DFT results

B1 CdTe was studied in r²SCAN (remark: without LO-TO splitting), where its highest zone-center phonon equals 71 cm⁻¹. Experiment gives CdTe (F-43m) a highest zone-centre phonon of 141 cm⁻¹ (Raman scattering).
Pb2SbNbO6 (P4/mmm) was studied in GGA-PBEsol, where its formation energy equals -1.65 eV per atom.